compound; symmetry; case; measured; method; remark; result
orthorhombic AlFeCr₂; No. 47; -; -; PET-OMat-S (machine-learned potential); -; lowest zone-center optical phonon frequency (negative if imaginary) 139.7 cm-1
TiMn2Si; Fm-3m; -; -; r²SCAN+rVV10; doubtful; magnetic moment per atom 0.50 μB per atom
tetragonal YSbSe; No. 139; -; -; r²SCAN-L; -; formation energy from the elements -1.43 eV/atom
triclinic Sn₇ZrO₁₆; No. 1; -; -; PBEsol; doubtful: the cell isn't fully relaxed; "highest Gamma-point phonon wavenumber of the calculated cell 716.9 cm-1; formation energy referenced to the Pbca phases of ZrO₂ and SnO₂ 6.593 meV atom⁻¹"
BaSrCa2O2S2; P3m1; on the lattice of BaSrCd2O2S2; -; r2SCAN; without LO-TO splitting; highest phonon wavenumber at q = 0 (without LO–TO splitting) 594 cm-1
EuGe2-type CaSi₂; -; -; -; PBEsol; -; "single-crystal elastic constant C13 36.63 GPa; single-crystal elastic constant C33 67.69 GPa; single-crystal elastic constant C44 42.58 GPa; Hill-averaged Poisson ratio 0.273; longitudinal wave velocity of the polycrystalline aggregate 6.498 km s⁻¹; polycrystalline shear wave velocity 3.629 km s⁻¹"
rhombohedral HgCd₄Se₅; No. 160; -; -; HSE06; -; lowest zone-center optical phonon frequency (negative if imaginary) 21.82 cm-1
rhombohedral GaZr₂N; No. 160; -; -; vdW-DF3-opt2; -; "electronic DOS in a window of about ±0.2 eV centered on the Fermi energy 0.403 states/eV per atom; average Fermi velocity 4.304 10⁵ m/s"
ZnIn2S2TeSe; P1; -; -; PBEsol; -; electron effective mass 0.13 m0
Li2LaYSe4; P2/m; -; -; r²SCAN+D3(BJ); doubtful; electron effective mass 0.49 m0
monoclinic InAsS; No. 11; under uniaxial strain of +1.6% in the [100] direction; -; LDA; -; lowest zone-center optical phonon frequency (negative if imaginary) 31.31 cm-1
orthorhombic TiSiO₄; No. 65; external pressure of 20 GPa; -; rigid-ion Morse (force field); -; cell volume per atom 8.8 A^3/atom
monoclinic In₄ScLuS₈; No. 12; (010) plane strained biaxially by -2%; -; PET-OMAD-S (machine-learned potential); -; "energy relative to the unstrained structure 4.047 meV atom⁻¹; average in-plane stress (tensile positive) -1.319 GPa"
trigonal Al₂GaP₂Sb; No. 156; -; -; PET-MAD-S 1.6 (machine-learned potential); -; bulk modulus B 68 GPa
hexagonal NiScSi; No. 189; -; -; PET-OMat-S (machine-learned potential); without LO-TO splitting; highest phonon wavenumber at q = 0 (without LO–TO splitting) 339 cm-1
triclinic MoN₂F₄; No. 2; -; -; r²SCAN+rVV10; -; "cell parameter a 3.263 Å; lattice parameter b 4.481 Å; c lattice constant 7.574 Å; density 3.029 g cm⁻³; average nearest-neighbor distance 1.686 Å; shortest F nearest-neighbour distance 1.874 Å"
hexagonal MoP; No. 187; -; -; WC; -; "electronic DOS in a window of about ±0.2 eV centered on the Fermi energy 0.407 states/eV per atom; average Fermi velocity 6.009 10⁵ m/s"
trigonal Au₃FrS₂; No. 164; -; -; DD-RSH-CAM+SOC; -; theoretical lowest direct band-gap energy E_dir 3.626 eV
trigonal AlSiCN; No. 156; (0001) plane strained biaxially by -1.2%; -; LDA; -; "energy relative to the unstrained structure 5.167 meV atom⁻¹; average in-plane stress (tensile positive) -6.908 GPa"
orthorhombic WO₃; No. 60; under uniaxial strain of -1% in the [100] direction; -; CHGNet 0.3.0 (machine-learned potential); without LO-TO splitting; highest phonon wavenumber at q = 0 (without LO–TO splitting) 1045 cm-1
trigonal ZnCd₃S₃Te; No. 156; (0001) plane strained biaxially by +1.5%; -; BEEF-vdW; without LO-TO splitting; highest phonon wavenumber at q = 0 (without LO–TO splitting) 297 cm-1
triclinic AlGaCdSeS₂Te; No. 1; -; -; HISS; without LO-TO splitting; highest phonon wavenumber at q = 0 (without LO–TO splitting) 449 cm-1
V2MoCr; F-43m; -1.5% biaxial strain in the (001) plane; -; PBEsol; without LO-TO splitting; highest phonon wavenumber at q = 0 (without LO–TO splitting) 326 cm-1
Cu3Ir4Ge2; P-3m1; on the lattice of Cu3Co4Ge2; -; MS0; -; electronic DOS in a window of about ±0.2 eV centered on the Fermi energy 0.461 states/eV per atom
Pt3IrSi2; Cm; -; -; r2SCAN; -; "density 15.26 g cm⁻³; average nearest-neighbor distance 2.436 Å; cell parameter a 6.935 Å; lattice parameter b 4.004 Å; c lattice constant 6.930 Å; β angle of the conventional unit cell 109.5 °"
triclinic Cu₃Ni₃Ru₃Nb₂Ta; No. 2; -; -; SevenNet-0 (machine-learned potential); doubtful: it relaxed to a cell whose proportions differ from the given one's by over 8%; bulk modulus B 185 GPa
tetragonal Mn₄MgSe₂Te₃; No. 119; -; -; SevenNet-0 (machine-learned potential); -; lowest zone-center optical phonon frequency (negative if imaginary) 31.94 cm-1
tetragonal AgRhMg₄; No. 123; -; -; r2SCAN; -; cell volume per atom 18.0 A^3/atom
rhombohedral CaB₂SiO₆; No. 148; (112̄0) plane strained biaxially by +1%; -; r2SCAN; -; εs 8.7
cubic BiNi₂; No. 227; -; -; PBEsol+SOC; -; magnetic moment per atom 0.23 μB per atom
orthorhombic AgNCO; No. 63; (010) plane strained biaxially by +1.6%; -; HSE06+D3; "doubtful: it relaxed to a cell whose proportions differ from the given one's by over 8%; without LO-TO splitting"; highest phonon wavenumber at q = 0 (without LO–TO splitting) 2283 cm-1
LaInO3; P63/mmc; -2% uniaxial strain along [11-20]; unstrained LaInO3 (Pnma): volume 13.97 Å³/atom (295 K, diffraction); MACE-MPA-0+D3(BJ) (machine-learned potential); -; cell volume per atom 15.7 A^3/atom